DFT results

| compound | symmetry | method | result | experiment |
|---|---|---|---|---|
| Heusler Co₂NbGa | - | r2SCAN meta-GGA | crystallographic density Dx 8.96 g/cm^3; ΔE vs. competing phases -117 meV atom⁻¹; cohesive energy 5.03 eV per atom; total density of states (TDOS) at EF 0.20 per eV per atom | - |
| monoclinic Be1 N2 Zr1 | P2₁/c | r2SCAN meta-GGA | net spin moment 0.00 μB per atom | - |
| LiMnMoF6 | P-31c | r2SCAN meta-GGA | net spin moment 0.22 μB per atom | - |
| Ba3V2O8 | R-3m | r²SCAN+U | mean atomic volume 15.9 Å3/atom | volume 15.79 Å³/atom (diffraction) |
| orthorhombic N1 Na1 O3 | C222₁ | r2SCAN meta-GGA | crystallographic density Dx 2.18 g/cm^3; ΔE vs. competing phases 64 meV atom⁻¹; cohesive energy 3.81 eV per atom | N1 Na1 O3 (R-3c): density 2.26 g/cm³ (293 to 298 K), cohesive energy 1795.4 kJ/mol (enthalpy of atomisation at 298 K) |
| YHfTaO6 | P312 | DFT (PBE) | crystallographic density Dx 7.47 g/cm^3; cohesive energy 7.43 eV per atom | - |
| trigonal Al2 Eu1 Si2 | P3̄m1 | r2SCAN meta-GGA | formation energy per atom -0.40 eV per atom | - |
| monoclinic Se5 Sn1 Y2 | C2/m | r²SCAN+rVV10 | mean atomic volume 24.2 Å3/atom | - |
| Y2Pt3Si | Pc | r2SCAN meta-GGA | signed spin polarisation of the current (majority +, minority −) 0.0 % | - |
| monoclinic Cl1 O2 W1 | C2 | a learned potential, on a structure that the potential relaxed and DFT didn't | V_MLIP (MLIP-relaxed geometry, not DFT-relaxed) 16.28 Å3/atom; MLFF formation energy E_form of the MLFF-optimised structure without DFT re-optimisation -1.751 eV per atom; energy relative to competing phases from a machine-learning potential, on a geometry optimized with the potential but not with DFT 63 meV atom⁻¹ | - |
| trigonal N2 Ti1 Zn1 | P3m1 | r²SCAN, on the structure from HSE06, of the electrons alone, at long wavelengths | refractive index from the r2SCAN meta-GGA 3.258; r2SCAN birefringence 0.473 | - |
| NaCrF3 | C2/c | r²SCAN+U | crystallographic density Dx 3.35 g/cm^3; ΔE vs. competing phases 81 meV atom⁻¹ | - |